DFT results

According to HSE06, orthorhombic YAuAgGa (Imm2) has a computed Eg of 0.00 eV.

Measurements on NbB2 (phase not stated) find a band gap of 0 eV (metallic, no gap). At the PBEsol+DMFT level, tetragonal NbB2 (I41/amd) shows a computed Eg of 0.00 eV.

According to HSE06, Cd3ZnSe3Te (Pm) (-1.6% biaxial strain in the (010) plane) has a computed Eg of 1.65 eV.

According to HSE06, orthorhombic Rb2CuAuO4 (Amm2) has a computed Eg of 2.43 eV.

At the r2SCANh level, rhombohedral B2AsSb (R3m) shows a computed Eg of 1.30 eV.

According to mBJ, hexagonal YInS2 (P63/mmc) has a computed Eg of 1.50 eV.

According to LDA, triclinic W4Se5STe2 (P1) has a computed Eg of 0.85 eV.

At the DD-PBE0+SOC level, rhombohedral Rb4BeAs2 (R-3m) shows a computed Eg of 1.93 eV.

In the lab, unstrained BaTa2O6 (orthorhombic) shows a band gap of 4.1 eV. According to HSE06, BaTa2O6 (P4/mmm) (on the lattice of SrTa2O6) has a computed Eg of 3.77 eV.

According to PBE0, rhombohedral CdInPSe (R3m) (on the lattice of CdInPS) has a computed Eg of 2.05 eV.

According to WC+SOC, hexagonal NaNbTe2 (P-6m2) has a computed Eg of 0.29 eV.

As measured, NaBiS2 (alloy, Fm-3m) has a band gap of 1.4 eV (nanostructure, optical absorption). According to HISS, rhombohedral NaBiS2 (R-3m) has a computed Eg of 2.07 eV.

According to PBEsol+SOC, trigonal Nb2V2Au3 (P3m1) (remark: not the ground state) has a computed Eg of 0.00 eV.

According to HSE06, tetragonal Cs3RbN6Br2 (P4) (on the lattice of Cs3RbN6I2) has a computed Eg of 4.96 eV.

According to HISS, triclinic Ag4Zn2SnGeS8 (P1) has a computed Eg of 2.66 eV.

At the r²SCAN level, Be5Pt (F-43m) (+2.25% shear strain between [001] and [110]) shows a computed Eg of 0.00 eV.

In the lab, TlGaSe2 (C2/c) shows a band gap of 1.93 eV. According to HSE06, orthorhombic TlGaSe2 (Pmn21) has a computed Eg of 0.85 eV.

At the HSE06 level, trigonal RbNiPF6 (P3) shows a computed Eg of 5.42 eV.

According to HSE06, triclinic ordered Sn0.25Ge0.75O (P1) has a computed Eg of 2.50 eV.

At the PBE0 level, tetragonal CdHgZn2Te4 (P-42m) shows a computed Eg of 1.86 eV.

According to HSE06, GeHfO3 (R3m) has a computed Eg of 4.74 eV.

At the PBEsol level, TaRuAs (F-43m) (+3% biaxial strain in the (111) plane) shows a computed Eg of 0.42 eV.

At the HSE06 level, triclinic ScIn2AuO6 (P-1) shows a computed Eg of 3.36 eV.

At the HSEsol level, orthorhombic Y2Ni8SnGe (Immm) shows a computed Eg of 0.00 eV.

Experimentally, H2CdO2 (P-3m1) has a band gap of 4.45 eV (nanostructure, 40 nm, optical absorption). At the BEEF-vdW level, H2CdO2 (Cm) (+3% biaxial strain in the (001) plane, other dimensions held) shows a computed Eg of 1.80 eV.

According to r2SCAN+D3(BJ)-ATM, tetragonal ZrMo3C4 (I4/mmm) has a computed Eg of 0.00 eV.

At the SG4 level, monoclinic CsHTe (P21/m) shows a computed Eg of 2.51 eV.

At the HISS level, hexagonal V3Pd4 (P6/mmm) shows a computed Eg of 0.00 eV.

In experiments on CdS (phase not stated), the band gap is 2.4 eV (bulk macrocrystals). At the HSE06 level, rhombohedral CdS (R3m) shows a computed Eg of 2.21 eV.

According to LDA, triclinic YSc5WO12 (P1) has a computed Eg of 3.22 eV.

At the MS-B86bl level, W2CGe (R3m) shows a computed Eg of 0.00 eV.

At the HSE06 level, cubic SrCaAuAg (F-43m) shows a computed Eg of 0.00 eV.